Calculated properties

formula & space group & system & method & remark & result & observed \\
\hline
GeBr4 & P21/c & at 2 GPa & rev-vdW-DF2 & doubtful & harmonic mean of the directional hole effective masses 0.946 m_0 & - \\
4H-zinc sulphide & - & started as P63mc (form 2) & RPBE & - & calculated electronic band gap 2.23 eV & band gap 3.85 eV (4H) \\
WMo3S8 & Imm2 & +2.4% biaxial strain in the (010) plane & PBE+D3(BJ) & - & calculated lowest direct bandgap 1.184 eV & - \\
monoclinic Mo$_4$Se$_7$Te & Cm, No. 8 & - & r2SCAN+D3(BJ) & - & smallest first-neighbour distance of tellurium 2.699 Å; maximum distance from Te to its first-shell neighbors 2.701 Å & - \\
rhombohedral BiSb$_3$Se$_3$Te$_3$ & R3m, No. 160 & -1.6% uniaxial strain along [100] & PBE+D3 & doubtful: the gap is so narrow that the bands may be inverted & electron band mass 0.10 m_0 & - \\
AuCd-type MoIr & - & - & PET-OMat-S (machine-learned potential) & - & volume 15.0 A^3/atom & volume 14.64 Å³/atom (diffraction) \\
monoclinic IrNi$_3$GeSi$_3$ & Pm, No. 6 & - & revPBE & - & electronic DOS in a window of about ±0.2 eV centered on the Fermi energy 0.279 states/eV per atom & - \\
SiO2 & P6222 & +1.2% biaxial strain in the (0001) plane & HSE06@PBE & - & calculated lowest direct bandgap 7.686 eV & unstrained SiO2 (P42/mnm): optical gap 8.75 eV (single crystal, 290 K, optical absorption threshold) \\